triclinic C5H11F3N2 [#2]
functional: r²SCAN+rVV10
band gap pressure coefficient: -109 meV/GPa
computed change in band gap per unit volumetric strain: 1.60 eV
computed derivative of the smallest direct gap with respect to ln V: 1.63 eV
bulk modulus under hydrostatic loading: 14.7 GPa

Hg3(PO4)Cl [P213]
functional: r²SCAN
band gap pressure coefficient: 41.9 meV/GPa
computed change in band gap per unit volumetric strain: -2.98 eV
computed derivative of the smallest direct gap with respect to ln V: -2.99 eV
bulk modulus under hydrostatic loading: 71.1 GPa

ScAl(BO3)2 [R-3]
functional: r²SCAN
band gap pressure coefficient: 23.5 meV/GPa
computed change in band gap per unit volumetric strain: -4.55 eV
computed derivative of the smallest direct gap with respect to ln V: -5.75 eV
bulk modulus under hydrostatic loading: 194 GPa

monoclinic Ba2In2O5 (barium indium oxide) [#12]
functional: r²SCAN
band gap pressure coefficient: 47.7 meV/GPa
computed change in band gap per unit volumetric strain: -3.37 eV
computed derivative of the smallest direct gap with respect to ln V: -2.52 eV
bulk modulus under hydrostatic loading: 70.6 GPa

MoP2O7 [Pa-3]
functional: r²SCAN+U
band gap pressure coefficient: 17.5 meV/GPa
computed change in band gap per unit volumetric strain: -2.09 eV
computed derivative of the smallest direct gap with respect to ln V: -2.75 eV
relative change in magnetic moment per unit volumetric strain, (dM/M)/(dV/V): 0.06
bulk modulus under hydrostatic loading: 119 GPa

MgAl4VO8 [R3m]
functional: r²SCAN+U
band gap pressure coefficient: 24.8 meV/GPa
computed change in band gap per unit volumetric strain: -5.00 eV
computed derivative of the smallest direct gap with respect to ln V: -5.41 eV
relative change in magnetic moment per unit volumetric strain, (dM/M)/(dV/V): 0.04
bulk modulus under hydrostatic loading: 202 GPa

trigonal MnTiWO6 [#163]
functional: r²SCAN+U
band gap pressure coefficient: -51.7 meV/GPa
computed change in band gap per unit volumetric strain: 6.28 eV
computed derivative of the smallest direct gap with respect to ln V: 6.28 eV
relative change in magnetic moment per unit volumetric strain, (dM/M)/(dV/V): 0.13
bulk modulus under hydrostatic loading: 121 GPa

tetragonal ordered MgTe0.2Se0.8 [#119]
functional: r²SCAN+rVV10
band gap pressure coefficient: 66.7 meV/GPa
computed change in band gap per unit volumetric strain: -3.20 eV
computed derivative of the smallest direct gap with respect to ln V: -3.49 eV
bulk modulus under hydrostatic loading: 48.0 GPa

monoclinic LiCaAlN2 [#14]
functional: r²SCAN
band gap pressure coefficient: -1.4 meV/GPa
computed change in band gap per unit volumetric strain: 0.16 eV
computed derivative of the smallest direct gap with respect to ln V: -0.24 eV
bulk modulus under hydrostatic loading: 118 GPa

monoclinic Ca7NbSi2N9 [#11]
functional: r²SCAN
band gap pressure coefficient: -1.7 meV/GPa
computed change in band gap per unit volumetric strain: 0.18 eV
computed derivative of the smallest direct gap with respect to ln V: 0.18 eV
bulk modulus under hydrostatic loading: 107 GPa

Sr2LaBiO6 [P21/c]
functional: r²SCAN
band gap pressure coefficient: 36.3 meV/GPa
computed change in band gap per unit volumetric strain: -4.26 eV
computed derivative of the smallest direct gap with respect to ln V: -5.67 eV
bulk modulus under hydrostatic loading: 117 GPa

monoclinic CaB12H12 (calcium closo-dodecaborate) [#15]
functional: r²SCAN
band gap pressure coefficient: 116 meV/GPa
computed change in band gap per unit volumetric strain: -2.48 eV
computed derivative of the smallest direct gap with respect to ln V: -2.59 eV
bulk modulus under hydrostatic loading: 21.4 GPa

Ca2GaTaO6 [C2/m]
functional: r²SCAN
band gap pressure coefficient: 27.3 meV/GPa
computed change in band gap per unit volumetric strain: -5.08 eV
computed derivative of the smallest direct gap with respect to ln V: -5.08 eV
bulk modulus under hydrostatic loading: 186 GPa

triclinic C26H24MnN6O2S2 [#2]
functional: r²SCAN+rVV10
band gap pressure coefficient: -91.0 meV/GPa
computed change in band gap per unit volumetric strain: 1.26 eV
computed derivative of the smallest direct gap with respect to ln V: 1.22 eV
relative change in magnetic moment per unit volumetric strain, (dM/M)/(dV/V): 0.00
bulk modulus under hydrostatic loading: 13.8 GPa

tetragonal Ba2SrFe2O6 [#139]
functional: r²SCAN+U
band gap pressure coefficient: -3.6 meV/GPa
computed change in band gap per unit volumetric strain: 0.39 eV
computed derivative of the smallest direct gap with respect to ln V: -1.66 eV
relative change in magnetic moment per unit volumetric strain, (dM/M)/(dV/V): 0.12
bulk modulus under hydrostatic loading: 108 GPa

monoclinic CaMgF4 [#15]
functional: r²SCAN
band gap pressure coefficient: 61.1 meV/GPa
computed change in band gap per unit volumetric strain: -5.16 eV
computed derivative of the smallest direct gap with respect to ln V: -5.25 eV
bulk modulus under hydrostatic loading: 84.4 GPa

SrCrTeO6 [P312]
functional: r²SCAN
band gap pressure coefficient: -1.8 meV/GPa
computed change in band gap per unit volumetric strain: 0.17 eV
computed derivative of the smallest direct gap with respect to ln V: 0.22 eV
relative change in magnetic moment per unit volumetric strain, (dM/M)/(dV/V): 0.25
bulk modulus under hydrostatic loading: 95.1 GPa

orthorhombic LiMo2O5(AsO4) [#59]
functional: r²SCAN
band gap pressure coefficient: 11.9 meV/GPa
computed change in band gap per unit volumetric strain: -0.67 eV
computed derivative of the smallest direct gap with respect to ln V: -0.20 eV
bulk modulus under hydrostatic loading: 55.8 GPa

orthorhombic CsReCl4 [#40]
functional: r²SCAN+rVV10
band gap pressure coefficient: -12.8 meV/GPa
computed change in band gap per unit volumetric strain: 0.23 eV
computed derivative of the smallest direct gap with respect to ln V: 0.18 eV
bulk modulus under hydrostatic loading: 17.9 GPa

Cs3Bi2Br6Cl3 [P-3m1]
functional: r²SCAN+rVV10
band gap pressure coefficient: -113 meV/GPa
computed change in band gap per unit volumetric strain: 1.97 eV
computed derivative of the smallest direct gap with respect to ln V: 1.72 eV
bulk modulus under hydrostatic loading: 17.5 GPa

orthorhombic Li2FeBr4 [#65]
functional: r²SCAN+U
band gap pressure coefficient: -14.1 meV/GPa
computed change in band gap per unit volumetric strain: 0.31 eV
computed derivative of the smallest direct gap with respect to ln V: 0.40 eV
relative change in magnetic moment per unit volumetric strain, (dM/M)/(dV/V): 0.01
bulk modulus under hydrostatic loading: 22.1 GPa

monoclinic C7H5CuN6S [#14]
functional: r²SCAN+rVV10
band gap pressure coefficient: -0.2 meV/GPa
computed change in band gap per unit volumetric strain: 0.00 eV
computed derivative of the smallest direct gap with respect to ln V: -0.30 eV
bulk modulus under hydrostatic loading: 17.3 GPa

rhombohedral La2ZnRuO6 [#148]
functional: r²SCAN
band gap pressure coefficient: -1.1 meV/GPa
computed change in band gap per unit volumetric strain: 0.20 eV
computed derivative of the smallest direct gap with respect to ln V: -0.37 eV
relative change in magnetic moment per unit volumetric strain, (dM/M)/(dV/V): 0.05
bulk modulus under hydrostatic loading: 172 GPa

NaBaZrF7 [Pnma]
functional: r²SCAN
band gap pressure coefficient: 2.0 meV/GPa
computed change in band gap per unit volumetric strain: -0.10 eV
computed derivative of the smallest direct gap with respect to ln V: -0.17 eV
bulk modulus under hydrostatic loading: 52.1 GPa

orthorhombic InPO4 (indium orthophosphate) [#62]
functional: r²SCAN
band gap pressure coefficient: 58.8 meV/GPa
computed change in band gap per unit volumetric strain: -5.90 eV
computed derivative of the smallest direct gap with respect to ln V: -7.12 eV
bulk modulus under hydrostatic loading: 100 GPa
lab value: InPO4 (Cmcm): bulk modulus = 97 GPa (powder, synchrotron XRD in a diamond anvil cell)

triclinic C11H14ClN3O2S [#2]
functional: r²SCAN+rVV10
band gap pressure coefficient: -102 meV/GPa
computed change in band gap per unit volumetric strain: 1.25 eV
computed derivative of the smallest direct gap with respect to ln V: 1.19 eV
bulk modulus under hydrostatic loading: 12.2 GPa

cubic ThFe4P12 [#204]
functional: r²SCAN
band gap pressure coefficient: -8.4 meV/GPa
computed change in band gap per unit volumetric strain: 1.44 eV
computed derivative of the smallest direct gap with respect to ln V: 1.44 eV
bulk modulus under hydrostatic loading: 171 GPa

triclinic BaAl2GeS6 [#1]
functional: r²SCAN
band gap pressure coefficient: -30.0 meV/GPa
computed change in band gap per unit volumetric strain: 1.06 eV
computed derivative of the smallest direct gap with respect to ln V: 1.45 eV
bulk modulus under hydrostatic loading: 35.4 GPa

epsilon-iron(III) oxyhydroxide
functional: r²SCAN+U
band gap pressure coefficient: -12.2 meV/GPa
computed change in band gap per unit volumetric strain: 1.75 eV
computed derivative of the smallest direct gap with respect to ln V: 1.86 eV
relative change in magnetic moment per unit volumetric strain, (dM/M)/(dV/V): 0.06
bulk modulus under hydrostatic loading: 144 GPa
lab value: bulk modulus = 142.8 GPa (powder, energy-dispersive XRD in a multi-anvil press)

triclinic V4O5F7 [#1]
functional: r²SCAN+U
band gap pressure coefficient: -9.9 meV/GPa
computed change in band gap per unit volumetric strain: 0.26 eV
computed derivative of the smallest direct gap with respect to ln V: 0.04 eV
relative change in magnetic moment per unit volumetric strain, (dM/M)/(dV/V): 0.11
bulk modulus under hydrostatic loading: 26.3 GPa

tetragonal Rb2WBr2Cl4 [#139]
functional: r²SCAN+U+rVV10
band gap pressure coefficient: -75.1 meV/GPa
computed change in band gap per unit volumetric strain: 1.33 eV
computed derivative of the smallest direct gap with respect to ln V: 1.33 eV
relative change in magnetic moment per unit volumetric strain, (dM/M)/(dV/V): 0.07
bulk modulus under hydrostatic loading: 17.7 GPa

orthorhombic Rb7Au5O2 [#71]
functional: r²SCAN
band gap pressure coefficient: -10.9 meV/GPa
computed change in band gap per unit volumetric strain: 0.20 eV
computed derivative of the smallest direct gap with respect to ln V: 0.09 eV
bulk modulus under hydrostatic loading: 18.1 GPa